DFT results

We ran LDA on GaAl₄P₃As₂ (R3m, No. 160) and found that its atomic volume is 21 Å³/atom.
We ran SevenNet-l3i5 (machine-learned potential) on LaAgO₃ (Ama2, No. 40) and found that its atomic volume is 15 Å³/atom.
We ran r²SCAN+rVV10+SOC on ordered MgAl₂.₅In₀.₅ (C222, No. 21) and found that its atomic volume is 18 Å³/atom.
We ran r2SCAN on Ga4P2AsSb (P3m1) and found that its atomic volume is 23 Å³/atom.
When Ti₄RuPd (P4/mmm, No. 123) (-3% biaxial strain in the (001) plane) is calculated with MS-PBEl, the atomic volume is 15 Å³/atom.
We ran optB88-vdW on W₂Sn₂Te₅Se₃ (Pm, No. 6) and found that its atomic volume is 30 Å³/atom.
We ran PBEsol on Al2PSb (Cm) and found that its atomic volume is 24 Å³/atom.
When SrCa₂LaIr (P4/mmm, No. 123) is calculated with MS-B86bl, the atomic volume is 38 Å³/atom.
When Zn₂SnGe₂O₈ (C2/m, No. 12) is calculated with PBEsol, the atomic volume is 11 Å³/atom.
We ran r²SCAN+D3(BJ)+SOC on HgGaCl4 (P-1) and found that its atomic volume is 27 Å³/atom.
We ran PET-MAD-S 1.6 (machine-learned potential) on MgK₂ZnH₄F₂ (I4/mmm, No. 139) and found that its atomic volume is 12 Å³/atom.
We ran LDA on Hg₂As₃Br (C2/c, No. 15) and found that its atomic volume is 24 Å³/atom.
We ran HISS on GePb3C3Sn (Amm2) and found that its atomic volume is 20 Å³/atom.
We ran PBEsol on Au₂Al₂SeS₃ (C2, No. 5) and found that its atomic volume is 21 Å³/atom.
When Mg₃La₃Sc₃Cd₂In (Imm2, No. 44) is calculated with r2SCAN, the atomic volume is 27 Å³/atom.
Measurements on NiP2 (C2/c) find a volume of 14.50 Å³/atom (diffraction). When monoclinic NiP₂ (C2/c, No. 15) is calculated with r2SCAN, the atomic volume is 15 Å³/atom.
When MgYIr₂Ga₂ (P-3m1, No. 164) (-2% biaxial strain in the (0001) plane) is calculated with r2SCAN, the atomic volume is 17 Å³/atom.
When NbCdI₄ (C2/m, No. 12) is calculated with LDA, the atomic volume is 31 Å³/atom.
We ran MACE-MPA-0 (machine-learned potential) on Ga₅PBi₂Sb₂ (R3m, No. 160) and found that its atomic volume is 29 Å³/atom.
When Zr₃Nb₃Ir₂ (R32, No. 155) is calculated with r2SCAN, the atomic volume is 18 Å³/atom.
When SrHfIrAl (F-43m) is calculated with PBEsol, the atomic volume is 19 Å³/atom.
When MgYCo₄ (F-43m, No. 216) is calculated with r2SCAN, the atomic volume is 14 Å³/atom.
When LaYBi (Fmmm, No. 69) is calculated with SevenNet-0 (machine-learned potential), the atomic volume is 31 Å³/atom.
We ran PBEsol on RuGa2 (Fddd) (at 3 GPa) and found that its atomic volume is 14 Å³/atom.